hexagonal ordered GaTe$_{0.5}$S$_{0.5}$ (P6$_3$mc, #186) by r²SCAN+D3(BJ) → energy of formation -0.55 eV per atom
cubic PdIn$_2$ (Fm$\bar{3}$m, #225), (111) surface, 18.3 Å film by r2SCAN → work function 4.09 eV
ScTlGeCl6 (P312), (11-20) surface, 10.0 Å film by HSEsol → electron affinity 3.02 eV
tetragonal CaCu$_4$Sb$_2$ (P4$_2$/mnm, #136) by PBEsol → density of states within about 0.4 eV of the Fermi level 0.272 states/eV per atom
monoclinic LaHS$_2$ (P2$_1$/m, #11), neutral native H interstitial, 32-atom cell by r2SCAN → largest shift of a host atom 0.136 Å
monoclinic tungstic oxide (P2$_1$/c, #14) by PBEsol → lattice constant a 7.633 Å, lattice constant b 7.511 Å, lattice constant c 10.78 Å, β of the conventional cell 134.8 ° [experimental value: a = 7.297, b = 7.528, c = 7.68 Å (monoclinic, powder, P21/n setting, XRD Rietveld refinement, on the paper's own axes)]
Co3Ag2Cu2 (I4mm), (100) surface, 5.3 Å film by PBEsol → work function 4.61 eV
tetragonal YNb$_2$Pd$_9$ (P4/mmm, #123) by r²SCAN+D3(BJ) → density of states within about 0.4 eV of the Fermi level 0.864 states/eV per atom
WS3 (P4/nmm) by r2SCAN → density 3.855 g/cm³, mean distance to the nearest neighbour 2.214 Å, lattice constant a 6.335 Å, lattice constant c 6.011 Å, mean distance from S to its nearest neighbour 2.248 Å
orthorhombic Zr$_3$Pt$_3$Al$_2$Ga (Amm2, #38) by optB88-vdW → density of states within about 0.4 eV of the Fermi level 0.423 states/eV per atom
monoclinic BaAuSbSe$_3$ (P2$_1$/m, #11) by rev-vdW-DF2 (remark: doubtful: it includes the strain energy of another functional's geometry) → energy of formation -0.78 eV per atom
rhombohedral CsBr$_3$ (cesium tribromide) (R$\bar{3}$m, #166), (11$\bar{2}$0) surface, 16.0 Å film by HISS+SOC (remark: doubtful: it includes the strain energy of another functional's geometry) → surface energy 0.06 J/m²
monoclinic TaPd$_7$ (C2/m, #12), neutral Pd monovacancy (next to 10 Pd and 2 Ta), 32-atom cell by v2-sregTM → density of states within about 0.4 eV of the Fermi level 0.577 states/eV per atom
cubic CuInSn (F$\bar{4}$3m, #216), (110) surface, 4.5 Å film by PBEsol → work function 4.28 eV
monoclinic Y$_2$Cu$_3$Ga$_2$ (C2/m, #12) by r²SCAN+SOC → energy of formation -0.46 eV per atom
orthorhombic Hf$_3$Ti$_2$W (Cmmm, #65) by PBEsol → volume 18.8 Å³ per atom
rhombohedral K$_3$CuC$_4$N$_4$ (R3c, #161), neutral native K interstitial, 48-atom cell by PBEsol → net spin moment of the cell 1 μB, largest spin moment on one atom 0.039 μB
monoclinic RbSiH$_3$ (rubidium silanide) (P2$_1$/m, #11), (010) surface, 13.4 Å film by HISS+SOC → ionization potential 4.58 eV
orthorhombic ordered Zr$_3$Se$_{1.5}$S$_{0.5}$ (Amm2, #38) by PET-MAD-S 1.6 (machine-learned potential) → energy of formation -1.27 eV per atom
Mn2Cr3FeO8 (R-3m), neutral Fe-on-Mn antisite, 28-atom cell by vdW-DF-cx (remark: doubtful: the moment doesn't fit the electron count, so bands are partly filled on this k-mesh) → net spin moment of the cell 7.352 μB, largest spin moment on one atom 4.272 μB
tetragonal LiO$_2$Cl (P4$_2$/ncm, #138), free-standing 2D crystal, 1 layer by LDA → electron affinity 1.88 eV
monoclinic RuAsSe (P2$_1$/c, #14), Cl substituting for Se, 1 in 12 by HSE06 → calculated widest gap near the Fermi level 0.877 eV, calculated gap between filled and empty levels 0.877 eV, net spin moment of the cell 1 μB, largest spin moment on one atom 0.384 μB
orthorhombic IrSbS (Pca2$_1$, #29), (010) surface, 18.1 Å film by SCAN+rVV10 → ionization potential 5.03 eV
hexagonal ordered Ta$_{0.5}$Nb$_{0.5}$C (P$\bar{6}$m2, #187) by HSE06 (remark: doubtful) → density of states within about 0.4 eV of the Fermi level 0.311 states/eV per atom